ordered CsBr0.5I0.5 [P4/mmm, No. 123]
functional: PET-OMAD-S (machine-learned potential)
remark: without LO-TO splitting
highest zone-center phonon: 76 cm⁻¹

YScInN3 [P3m1], +3% shear strain between [11-20] and [1-100]
functional: PBE
remark: without LO-TO splitting
highest zone-center phonon: 574 cm⁻¹

WMoS2Se2 [P-6m2, No. 187], under uniaxial strain of -1% in the [1-100] direction
functional: PET-OMat-S+D3(BJ) (machine-learned potential)
remark: without LO-TO splitting
highest zone-center phonon: 422 cm⁻¹

rutile NiF2
functional: PBE
remark: not the ground state; without LO-TO splitting
highest zone-center phonon: 487 cm⁻¹

rock-salt ScN [Fm-3m, No. 225], (001) plane strained biaxially by -2%
functional: PBEsol
remark: without LO-TO splitting
highest zone-center phonon: 369 cm⁻¹
expt.: ScN (Fm-3m): highest zone-centre phonon 340.7 cm⁻¹ (film, spectroscopic ellipsometry)

ordered Cd0.5Zn0.5O [R3m, No. 160]
functional: MACE-MPA-0 (machine-learned potential)
remark: without LO-TO splitting
highest zone-center phonon: 517 cm⁻¹

ordered Sr0.5Ca0.5O [R-3m, No. 166], external pressure of 4 GPa
functional: rigid-ion Morse (force field)
remark: without LO-TO splitting
highest zone-center phonon: 537 cm⁻¹

FePt2Ni5 [P4/mmm, No. 123]
functional: PET-OMat-S (machine-learned potential)
remark: without LO-TO splitting
highest zone-center phonon: 246 cm⁻¹

ordered In0.75Ga0.25S [I-42m, No. 121]
functional: PET-MAD-S 1.6 (machine-learned potential)
remark: without LO-TO splitting
highest zone-center phonon: 357 cm⁻¹

rock-salt ZrC [Fm-3m]
functional: PBE
remark: without LO-TO splitting
highest zone-center phonon: 417 cm⁻¹
expt.: zone-centre TO phonon 13 THz, or 434 cm⁻¹ (zone-centre optical mode, TO and LO not distinguished)

LiBiGe2O6 [P4/mmm, No. 123], external pressure of 9 GPa
functional: PET-OMat-S (machine-learned potential)
remark: without LO-TO splitting
highest zone-center phonon: 889 cm⁻¹

ordered Sn0.2Si0.8C [R3m, No. 160], external pressure of 3 GPa
functional: GFN1-xTB (tight binding)
remark: without LO-TO splitting
highest zone-center phonon: 895 cm⁻¹

hcp Rh [P63/mmc, No. 194]
functional: PET-MAD-S 1.6 (machine-learned potential)
remark: without LO-TO splitting
highest zone-center phonon: 236 cm⁻¹

InGaPAs [R3m, No. 160], (0001) plane strained biaxially by +0.5%
functional: GFN1-xTB (tight binding)
remark: without LO-TO splitting
highest zone-center phonon: 319 cm⁻¹

open-framework Si (Si24) [Cmcm]
functional: PBE
remark: without LO-TO splitting
highest zone-center phonon: 518 cm⁻¹
expt.: Si (diamond cubic, Fd-3m): highest zone-centre phonon 520 cm⁻¹ (single crystal, micro-Raman)

ordered WSe1.5S0.5, 2D sheet, +2% equibiaxial in-plane strain
functional: PET-OMAD-S (machine-learned potential)
remark: without LO-TO splitting
highest zone-center phonon: 380 cm⁻¹

HfS2, 2D sheet, +3% in-plane uniaxial strain perpendicular to the shortest lattice vector
functional: PBEsol
remark: without LO-TO splitting
highest zone-center phonon: 318 cm⁻¹

CsCl-type LaHg [Pm-3m]
functional: PBEsol
remark: without LO-TO splitting
highest zone-center phonon: 81 cm⁻¹

In3GaAs3Bi [Amm2, No. 38]
functional: PBEsol
remark: without LO-TO splitting
highest zone-center phonon: 209 cm⁻¹

wurtzite InAs [P63mc], -1.5% biaxial strain in the (0001) plane
functional: GFN1-xTB (tight binding)
remark: without LO-TO splitting
highest zone-center phonon: 239 cm⁻¹
expt.: InAs (P63mc): highest zone-centre phonon 217.2 cm⁻¹ (nanostructure, 78 K, Raman scattering)

FeSe, 2D sheet, +0.8% equibiaxial in-plane strain
functional: PET-OMat-S (machine-learned potential)
remark: without LO-TO splitting
highest zone-center phonon: 306 cm⁻¹

ordered Sn0.5Ge0.5 [C2/m, No. 12], (001) plane strained biaxially by +2.25%
functional: GFN1-xTB (tight binding)
remark: without LO-TO splitting
highest zone-center phonon: 215 cm⁻¹

BeZnSe2 [P3m1, No. 156], [1-100], [0001] shear strain component = +4.5%
functional: PBEsol
remark: without LO-TO splitting
highest zone-center phonon: 506 cm⁻¹

CaCu2Si2 [I4/mmm]
functional: SevenNet-l3i5 (machine-learned potential)
remark: without LO-TO splitting
highest zone-center phonon: 405 cm⁻¹